DFT results

With r²SCAN, we obtain for LaPdF6 in P-1 a volume of 13.6 Å³ per atom.
Calculations on CrIn2ScS6 in R3, #146 with r²SCAN yield a volume of 20.6 Å³ per atom.
With r²SCAN, we obtain for WGd3B7 in Cmcm, #63 a volume of 12.2 Å³ per atom.
With r²SCAN, we obtain for Al3Zn2La2 in C2/m, #12 a volume of 22.0 Å³ per atom.
Calculations on Mg2ZrAg3 in P4/mmm with r²SCAN yield a volume of 18.7 Å³ per atom.
Calculations on orthorhombic SrPbO3 in Pnma with r²SCAN yield a volume of 14.8 Å³ per atom. Measurements on SrPbO3 (Pnma) find a volume of 14.54 Å³/atom (diffraction).
With r2SCAN+rVV10, we obtain for Sr2USe5H in Cmc2_1, #36 a volume of 26.0 Å³ per atom.
With r²SCAN, we obtain for NiPd5Cu4 in P4/mmm a volume of 13.2 Å³ per atom.
Calculations on Mn14FeGa in Cmmm with r²SCAN yield a volume of 14.3 Å³ per atom.
With r²SCAN, we obtain for Rh5Sr2B2 in R-3m, #166 a volume of 15.7 Å³ per atom.
Calculations on PaNi2O6 in C2/m, #12 with r2SCAN+U yield a volume of 11.4 Å³ per atom.
With r²SCAN, we obtain for CaCs2P4O12 in I-4, #82 a volume of 16.3 Å³ per atom.